1. Cu4Ni3(100) in No. 12, 4.1 Å thick film: MEAM (force field) surface formation energy 1.43 J/m2
2. Pt7Cu2 in P-31m, Ag substituting for Cu, 1 in 6: DFT (LDA) average DOS within approximately ±0.4 eV of the Fermi level 1.109 states/eV per atom
3. RhMgSb in No. 216: PET-OMat-S (machine-learned potential) G_Hill 32.73 GPa, isotropic Young's modulus in the Voigt–Reuss–Hill (VRH) scheme 87.68 GPa, elastic stiffness c11 129.8 GPa, elastic stiffness c12 71.88 GPa, elastic stiffness c44 35.53 GPa, VRH Poisson's ratio 0.340
4. SnPd5 in No. 65: vdW-DF-cx average DOS within approximately ±0.4 eV of the Fermi level 0.773 states/eV per atom
5. ordered In0.75Al0.25Sb0.375P0.375As0.25 in No. 8: DFT (LDA) (remark: doubtful: it includes the strain energy of another functional's geometry) E_f -0.16 eV per atom
6. Ir4YB4 in No. 86, sulfur substitutional on boron (SB), substituted fraction x = 1/16: DFT-PBEsol ΔE_sub 0.87 eV
7. Cu2RhHf3(110) in No. 123, 9.2 Å thick film: DFT-HSE06 (remark: doubtful: it includes the strain energy of another functional's geometry) surface formation energy 1.72 J/m2
8. brownmillerite-type GaMnSr2O5: DFT-r2SCAN cell length a 15.95 Å, lattice constant b 5.576 Å, c-axis lattice parameter 5.407 Å [expt.: a = 16.197, b = 5.526, c = 5.386 Å (diffraction, on the paper's own axes)]
9. RhTaO4 in P2/c: DFT-HSE06 computed lowest direct bandgap 2.542 eV
10. M-yttrium orthotantalate, potassium substitutional on yttrium (KY), substituted fraction x = 1/8: optB88-vdW (remark: doubtful: it includes the strain energy of another functional's geometry) ΔE_sub 10.26 eV
11. RhPdGa in I4mm, (110) surface, 12.3 Å film: DFT-HSE06 average DOS within approximately ±0.2 eV of the Fermi level 0.391 states/eV per atom
12. AlCo2Mn in No. 123: r2SCAN+rVV10 average DOS within approximately ±0.4 eV of the Fermi level 0.645 states/eV per atom, spin polarisation near the Fermi level 24.19 %, maximum local spin moment 3.028 μB
13. V2PdS2Se4 in No. 12: PET-OMAD-S (machine-learned potential) (remark: doubtful: it includes the strain energy of another functional's geometry) E_f -0.65 eV per atom
14. Bi2ScCa in No. 166: DFT-r2SCAN average DOS within approximately ±0.2 eV of the Fermi level 0.476 states/eV per atom, mean Fermi speed 4.729 10⁵ m/s
15. Tl2LaRbI6 in No. 146, lead substitutional on thallium (PbTl) (site 1 of 2), substituted fraction x = 1/6: DFT-r2SCAN total spin moment ms of the cell 1 μB, maximum local spin moment 0.363 μB
16. InBiO2 in P63/mmc, (10-10) surface, 5.8 Å film: DFT-PBEsol (remark: doubtful) average DOS within approximately ±0.2 eV of the Fermi level 0.224 states/eV per atom
17. CdI2-type hafnium(IV) telluride, ruthenium substitutional on hafnium (RuHf), substituted fraction x = 1/9: DFT-r2SCAN average DOS within approximately ±0.4 eV of the Fermi level 0.311 states/eV per atom
18. PtOF2, chlorine substitutional on fluorine (ClF) (2-fold site) in a sheet, substituted fraction x = 1/16: SOGGA (remark: doubtful) valence band maximum below the vacuum level 7.99 eV
19. Au3Pd4Ta2 in No. 12: r2SCAN+SOC average DOS within approximately ±0.2 eV of the Fermi level 0.308 states/eV per atom
20. AgCsS3 in No. 15: DFT-r2SCAN E_f -0.57 eV per atom
21. Ti6C3N2 in C2/m, (110) surface, 13.0 Å film: DFT-HSE06 computed E_gap 0.00 eV
22. Bi3Sr4Ba2O2(100) in No. 139, 7.6 Å thick film: TM (remark: doubtful: it includes the strain energy of another functional's geometry) surface formation energy 0.69 J/m2
23. pyrite palladium diselenide(010), 12.0 Å thick film: DFT-HSE06 work function 4.82 eV [expt.: PdSe2 (puckered pentagonal layered, Pbca): work function = 4.88 eV (film, 20 layers, Kelvin probe force microscopy)]
24. Cu2CoSiO5 in C2/m: vdW-DF2 maximum local spin moment 2.561 μB
25. Zr3Sn in Pm-3m, In substituting for Sn, 1 in 8: DFT-PBEsol average DOS within approximately ±0.4 eV of the Fermi level 1.207 states/eV per atom
26. AlAu3Y4 in No. 25, cadmium substitutional on gold (CdAu) (site 1 of 3), substituted fraction x = 1/12: DFT-r2SCAN average DOS within approximately ±0.4 eV of the Fermi level 0.776 states/eV per atom
27. ordered Hf0.4Zr0.6C in No. 12, boron substitutional on carbon (BC) (next to 4 Hf and 2 Zr), substituted fraction x = 1/15: DFT-r2SCAN ΔE_sub 1.35 eV
28. CoFe6 in No. 166: BEEF-vdW average DOS within approximately ±0.2 eV of the Fermi level 0.733 states/eV per atom, spin polarisation near the Fermi level 27.58 %, maximum local spin moment 2.504 μB
29. AgMgSr, (100)-oriented slab, thickness: approx. 8 Å, indexing: ordered cell, substitution: Pt for outermost Ag: DFT-HSE06 (remark: doubtful) average DOS within approximately ±0.2 eV of the Fermi level 0.443 states/eV per atom
30. gold (Au) in No. 12, substitutional palladium (PdAu) (site 2 of 2), substituted fraction x = 1/27: HSE03 (remark: doubtful) average DOS within approximately ±0.4 eV of the Fermi level 0.205 states/eV per atom
31. TaCuRb2Se4(010) in No. 70, 17.3 Å thick film: optB88-vdW (remark: doubtful: it includes the strain energy of another functional's geometry) surface formation energy 0.36 J/m2
32. LaPd4Zn7Ga in P1, middle pair: DFT-HSE06 average DOS within approximately ±0.4 eV of the Fermi level 0.363 states/eV per atom